At the r2SCAN+rVV10 level, IO2RaSb [Cmcm, orthorhombic] shows a ΔEf of -2.05 eV per atom. According to r2SCAN+rVV10, Cu2ZnSiTe4 [I-4] has a ΔEf of -0.21 eV per atom. At the r2SCAN level, ordered Ba0.5Sr1.5YOsO6 [Pn-3, cubic] shows a ΔEf of -2.75 eV per atom. At the r2SCAN+rVV10 level, ordered InSb0.25As0.75 [P-43m, cubic] shows a ΔEf of -0.30 eV per atom. According to r2SCAN, Sc2OSe2 [C2/m] has a ΔEf of -2.56 eV per atom. According to r2SCAN+rVV10, CdTe3Zn2 [Cc, monoclinic] has a ΔEf of -0.52 eV per atom. At the r2SCAN level, CoGa5Lu [P4/mmm, tetragonal] (ISPIN = 1) shows a ΔEf of -0.43 eV per atom. According to r2SCANh, S2Y [C2/m, monoclinic] has a ΔEf of -2.04 eV per atom. At the r2SCAN level, AsMnNi6 [Fm-3m, cubic] shows a ΔEf of -0.14 eV per atom. According to r2SCAN+rVV10, Al4As4CdS [Cm, monoclinic] has a ΔEf of -0.66 eV per atom. According to r2SCAN+rVV10, AlBaInTe4 [I222, orthorhombic] has a ΔEf of -1.00 eV per atom. At the r2SCAN level, Na4O3Sn [Cc, monoclinic] shows a ΔEf of -1.54 eV per atom. According to r2SCAN+rVV10, half-Heusler RhSbTh has a ΔEf of -1.16 eV per atom. According to r2SCAN, CaPtSi [Pnma, orthorhombic] has a ΔEf of -1.01 eV per atom. According to r2SCAN, bixbyite-type S3Tm2 has a ΔEf of -2.41 eV per atom. At the r2SCAN level, A-site-ordered perovskite CaCu3Mn4O12 shows a ΔEf of -1.81 eV per atom. According to r2SCAN+rVV10, ZnInAsTe [R3m] has a ΔEf of -0.44 eV per atom. Experiment gives Ga2Sm (P6/mmm) a formation enthalpy of -221.1 kJ/mol, or -0.7638 eV/atom (high-temperature direct synthesis calorimetry). According to r2SCAN, Ga2Sm [P6/mmm, hexagonal] has a ΔEf of -0.81 eV per atom. According to r2SCAN, Li3PaSe4 [P2/c, monoclinic] has a ΔEf of -1.53 eV per atom. According to r2SCAN, tau-boride B6Co21Hf2 has a ΔEf of -0.22 eV per atom. According to r2SCAN+rVV10, Ca2NBr [R-3m] has a ΔEf of -1.68 eV per atom. According to r2SCANh, SrCa3O4 [Cmmm] has a ΔEf of -3.13 eV per atom. At the r2SCAN level, Cl2Na4O [I4/mmm, tetragonal] shows a ΔEf of -1.76 eV per atom. At the r2SCAN+rVV10 level, CaLi4Sb2 [R-3m, rhombohedral] shows a ΔEf of -0.88 eV per atom. At the r2SCAN level, NiP2Y [I-4m2, tetragonal] shows a ΔEf of -1.15 eV per atom. According to r2SCAN, CaNa2O2 [P-3m1, trigonal] has a ΔEf of -2.04 eV per atom. According to r2SCAN, BaCsPS4 [Pnma, orthorhombic] has a ΔEf of -1.43 eV per atom. As measured, CaCl3K (Pnma) has a formation enthalpy of -1244.3 kJ/mol (orthorhombic, 298 K). According to r2SCAN+rVV10, orthorhombic CaCl3K has a ΔEf of -2.63 eV per atom. According to r2SCAN, AsCuSe [Pbcn, orthorhombic] has a ΔEf of -0.17 eV per atom. At the r2SCAN+U level, CaO6V3 [P2_1/c, monoclinic] shows a ΔEf of -2.73 eV per atom. According to r2SCAN, Cu2GaSr [R-3m, rhombohedral] has a ΔEf of -0.28 eV per atom. At the r2SCAN+rVV10 level, BaFSe [Cmce, orthorhombic] shows a ΔEf of -2.92 eV per atom.